Simulation summary

Compound	Space group	Case	Theory	Result	lab value
AlInTe2	P63mc, hexagonal	carriers: holes	PBEsol, with HSE06's band energies	μh (best axis, full matrix elements) 360 cm2/V·s; basal-plane hole mobility (tetragonal, trigonal or hexagonal crystal) 110 cm2/V·s; hole mobility μh along the tetragonal, trigonal or hexagonal c axis 360 cm2/V·s; weighted hole mobility μ(m*_DOS/me)^(3/2) 62 cm2/V·s; momentum scattering time of holes 38 fs; magnitude of the Seebeck coefficient at a hole concentration of 10¹⁸ cm⁻³ in that model 360 μV/K	-
In2CdSiP4	I-42m, tetragonal	(102) face	DFT-r2SCAN	surface energy 0.8 J/m^2	-
PbNiTh	P63mc, hexagonal	-	DFT-r2SCAN	volume 24 Å³ per atom	-
La4S2Br3	P-3m1, trigonal	-	vdW-DF3-opt2	volume 28 Å³ per atom	-
BiLiKCsO3	P21/m, monoclinic	temperature: 300	Boltzmann equation in PET-MAD, on a structure that the potential relaxed and DFT didn't	direction-averaged lattice thermal conductivity at 300 K from the phonon BTE with a machine-learning interatomic potential 1.13 W/m·K; lattice contribution to the thermal conductivity at 300 K, maximum over all directions (Boltzmann transport, machine-learnt potential) 1.38 W/m·K; smallest principal value of the MLIP-based BTE lattice thermal conductivity tensor at 300 K 0.85 W/m·K; anisotropy factor κ_lat(max)/κ_lat(min) at T = 300 K from the BTE with MLIP force constants 1.63; Tr(κL)/3 of the isotope-pure crystal at 300 K from the phonon Boltzmann equation with an ML interatomic potential 1.14 W/m·K; MLIP-BTE average phonon linewidth normalized by frequency at 300 K 4.70 %	-
TlAuTi	F-43m, cubic	-	DFT-HSE06	calculated smallest direct gap 1.13 eV	-
BeLa2O4	P21/c, monoclinic	-	DFT-r2SCAN	calculated density 6.53 g/cm³; E_hull (compound itself excluded from the hull) 17 meV/atom; E_coh 6.75 eV/atom	-
Ge2TeSe2	P4/nmm, tetragonal	-	vdW-DF3-opt2	ΔEf -0.1 eV/atom	-
Sn2Sb2Se5	P-3m1, trigonal	-	DFT-HSE06	calculated VBM–CBM gap 0.5 eV	-
Ac4As3	I-43d, cubic	-	r2SCAN+rVV10	volume 31 Å³ per atom	-
Cu2Mg	Fd-3m, cubic	-	DFT-PBEsol	volume 14 Å³ per atom	volume = 14.42 Å³/atom (diffraction)
W2LuCsO8	P-3m1, trigonal	-	DFT-HSE06	calculated VBM–CBM gap 6.2 eV	-